Simulation summary

| Formula | Symmetry | Case | Functional | Result | experiment |
|---|---|---|---|---|---|
| NbPt3 | Pm-3m | on the lattice of NbRh3 | optPBE-vdW | lowest ω_opt(Γ) (< 0 if imaginary) 124.2 cm-1 | - |
| PtSe2 | R-3m | at 0.5 GPa | optB88-vdW | atomic volume 23.1 Å3/atom | PtSe2 (P-3m1) at ambient pressure: volume 20.18 Å³/atom (diffraction) |
| hexagonal SrPd2In | P63/mmc | +0.5% strain applied along the [11-20] axis | PET-OMat-S (machine-learned potential) | lowest ω_opt(Γ) (< 0 if imaginary) 37.92 cm-1 | - |
| fluorite-type HgF2 | - | - | DFT (PBEsol) | atomic volume 14.2 Å3/atom | volume 14.17 Å³/atom (diffraction) |